## rhombohedral LiBiO2 (lithium bismuth oxide) (space group R-3m, #166)
HSE06@PBE results
calculated smallest direct gap: 2.483 eV

## monoclinic GeSi2 (space group C2/m, #12), (001) plane strained biaxially by -1.5%
HSE06 results
calculated smallest direct gap: 1.752 eV

## zinc-blende ZnO, (111) plane strained biaxially by +3%
GW (G0W0 from PBE) results
calculated smallest direct gap: 1.433 eV
experiment: unstrained ZnO (zinc blende, F-43m): band gap = 3.27 eV

## tetragonal Sn5MgO6 (tin magnesium oxide) (space group P4mm, #99)
optB88-vdW results
calculated smallest direct gap: 1.472 eV

## trigonal SrZnO2 (strontium zinc oxide) (space group P3m1, #156), P = 0.5 GPa
GLLB-SC results
calculated smallest direct gap: 3.392 eV
experiment: SrZnO2 (Pnma): band gap = 3.95 eV (nanostructure, optical absorption edge)

## InAlPAs (space group Pmm2), +0.75% biaxial strain in the (001) plane
r2SCAN+D4 results
calculated smallest direct gap: 1.593 eV

## tetragonal Hf3ZrO8 (hafnium zirconium oxide) (space group P-42m, #111), (001) plane strained biaxially by -1.5%
HSE06@PBE results
calculated smallest direct gap: 6.562 eV

## stishovite (SiO2), +3.6% shear deformation between [001] and [100]
r2SCAN results
calculated smallest direct gap: 5.681 eV
experiment: unstrained SiO2 (P42/mnm): optical gap = 8.75 eV (single crystal, 290 K, optical absorption threshold)

## cubic Si5Ge3 (space group P-43m, #215)
LDA results
calculated smallest direct gap: 0.420 eV

## monoclinic MgZnO2 (magnesium zinc oxide) (space group C2/m, #12), -1.2% [100] uniaxial strain
HSE06@PBE results
calculated smallest direct gap: 4.381 eV
experiment: MgZnO2 (alloy, P63mc): band gap = 4.5 eV (film)

## monoclinic In2S3 (indium sulfide) (space group Cc, #9)
HSE06@PBE results
calculated smallest direct gap: 1.943 eV
experiment: In2S3 (β, I41/amd): smallest direct gap = 2.0 eV (300 K, optical)

## rhombohedral La4Zr3O12 (lanthanum zirconium oxide) (space group R-3, #148)
PBE0@PBE results
calculated smallest direct gap: 6.597 eV

## monoclinic Mg3CdZn2O6 (magnesium cadmium zinc oxide) (space group Cm, #8), (001) biaxial strain, ε∥ = +2.4%, ε⊥ = 0
HSE06@PBE results
calculated smallest direct gap: 3.044 eV

## quartz-type GaAsO4, (10-10) plane strained biaxially by +0.8%
PBEsol results
calculated smallest direct gap: 3.228 eV

## orthorhombic GeSi5 (space group Imm2, #44)
HSE06@PBE results
calculated smallest direct gap: 1.623 eV

## orthorhombic HfO2 (hafnium oxide) (space group Pca21, #29)
HSE06@PBE results
calculated smallest direct gap: 6.554 eV
experiment: HfO2 (monoclinic, P21/c): smallest direct gap = 5.61 eV (powder, 300 K, diffuse reflectance)